At the GFN1-xTB (tight binding) level, GeSi3C4 [Cm] (+1% biaxial strain in the (001) plane) shows a calculated band gap of 0.0 eV. According to PBEsol, AuCo2 [I4/mmm] has a net magnetic moment of 1.1 μB/atom. According to SevenNet-l3i5 (machine-learned potential), Zn2SnGeO6 [R3] (-4.5% biaxial strain in the (0001) plane) has an energy relative to the unstrained cell of 53.99 meV/atom and a mean in-plane stress, positive in tension of -18.41 GPa. At the r²SCAN level, SnGeSi [Cm] (remark: doubtful: it includes the strain energy of another functional's geometry) shows a formation energy of 0.1 eV/atom. According to SCAN, InAuSeTe [P3m1] (at a pressure of 2 GPa) has a calculated band gap of 0.0 eV. At the PBEsol level, LiNaO2 [P4/mmm] shows a lowest optical phonon at the zone centre (negative if imaginary) of -120.0 cm⁻¹. According to PBE, Co3Ir [P-6m2] ((0001) biaxial strain, ε = +1%) has a calculated band gap of 0.0 eV. At the GFN1-xTB (tight binding) level, VNbTi2N4 [C2/m] (+3.6% biaxial strain parallel to (001), zero out-of-plane strain) shows an energy relative to the unstrained cell of 35.62 meV/atom and a mean in-plane stress, positive in tension of 16.42 GPa. At the PET-OMat-S (machine-learned potential) level, MoZn3 [Pm-3m] shows a formation energy of 0.0 eV/atom. At the RPBE level, zincblende GaSb [F-43m] ((111) biaxial strain, ε = -4.5%) shows a calculated band gap of 0.0 eV. As measured, unstrained GaSb (cubic, F-43m) has a band gap of 0.7 eV (300 K). According to PBEsol, Ta2Se8I [I422] (-1.6% biaxial strain in the (001) plane) has a volume of 25 Å³/atom. According to PBEsol, ordered HgTe0.25Se0.75 [P-43m] has a lowest optical phonon at the zone centre (negative if imaginary) of 13.44 cm⁻¹. At the GW (G0W0 from LDA) level, cubic perovskite MgKF3 shows a calculated smallest direct gap of 11.60 eV. According to PBEsol, ordered ZnSiS1.5Te1.5 [C2/m] (+1.5% [001]/[010] shear strain) has a density of states within about 0.2 eV of the Fermi level of 0.271 states/eV per atom, an energy relative to the unstrained cell of 0.336 meV/atom and a shear stress of 0.337 GPa. At the PET-MAD-S 1.6 (machine-learned potential) level, a sheet of NiO2 (+1.5% biaxial strain in its plane) shows an energy relative to the unstrained cell of 6.083 meV/atom and a mean in-plane stress, positive in tension of 2.834 N/m. According to revPBE, NiMn3N [Pm-3m] has a density of states within about 0.2 eV of the Fermi level of 0.952 states/eV per atom, a spin polarisation near the Fermi level of -3.22 % and a largest spin moment on one atom of 2.099 μB. At the r²SCAN level, Ni2Fe [I4/mmm] shows a density of states within about 0.2 eV of the Fermi level of 0.630 states/eV per atom, a mean Fermi velocity of 4.712 10⁵ m/s, a spin polarisation near the Fermi level of -57.69 % and a largest spin moment on one atom of 2.969 μB. According to HSE06, ordered Si0.5Ge0.5 [P-3m1] ((0001) biaxial strain, ε = +3%) (remark: doubtful: the step to a band edge, which was taken from another method's bands, may not hold here) has a calculated smallest direct gap of 0.364 eV. According to PBEsol, Hf2ScLaO7 [Immm] (67% unlike-species pairs, C2 ordering) (remark: doubtful: the cells may differ in a second way, such as a distortion that only some of them made, so their differences needn't come from the stated change) has a hole mass (harmonic mean over directions) of 1.305 m_e and an energy relative to the C2 order with 100% unlike pairs of -81.38 meV/atom. At the optB88-vdW level, AlCoNi2 [P3m1] (at a pressure of 2.5 GPa) shows a net magnetic moment of 0.5 μB/atom. At the MACE-MPA-0 (machine-learned potential) level, Zr2ScKO6 [P4/mmm] shows a volume of 14 Å³/atom. At the PBEsol level, NbAlSr2O6 [P4/mmm] (remark: doubtful) shows a mean electron effective mass of 0.40 m_e. According to r²SCAN, hcp Co has a density of states within about 0.2 eV of the Fermi level of 0.723 states/eV per atom, a spin polarisation near the Fermi level of -68.57 % and a largest spin moment on one atom of 1.893 μB. In the lab, it shows an ordered moment of 1.71 μB (powder, for Co). According to LDA, VHfO4 [Pmc21] (+1% axial strain along [001] at fixed cross-section) (remark: doubtful) has a spin polarisation near the Fermi level of 48.84 %. According to LDA, MoVSSe3 [P3m1] (in the WMoSSe3 lattice) (remark: doubtful) has a density of states within about 0.2 eV of the Fermi level of 0.485 states/eV per atom, a spin polarisation near the Fermi level of -5.39 % and a largest spin moment on one atom of 0.274 μB. According to PET-MAD-S 1.6 (machine-learned potential), Sn4S5Se3 [Cm] (-2% biaxial strain in the (001) plane) has an energy relative to the unstrained cell of 6.411 meV/atom and a mean in-plane stress, positive in tension of -2.166 GPa. According to PET-OMat-S (machine-learned potential), MnS [P63/mmc] (remark: not the ground state) has a volume of 15 Å³/atom. Experiment gives MnS (F-43m) a volume of 21.95 Å³/atom (diffraction). At the MEAM (force field) level, FePd [R-3m] shows an elastic constant C44 of 30.83 GPa. According to r²SCAN, MnPtNi [P3m1] (on the lattice of MnFeNi) has a density of states within about 0.2 eV of the Fermi level of 1.161 states/eV per atom and a mean Fermi velocity of 3.598 10⁵ m/s. At the PBE+D3(BJ) level, AgIn2N [P4/mmm] (remark: doubtful) shows a mean Fermi velocity of 3.567 10⁵ m/s. At the PBEsol level, Bi-IV (+1% biaxial strain parallel to (100), zero out-of-plane strain) (remark: doubtful) shows an energy relative to the unstrained cell of 2.247 meV/atom. According to PBE, rocksalt ZrN [Fm-3m] has a volume of 12 Å³/atom. In experiments on it, the volume is 11.99 Å³/atom (diffraction).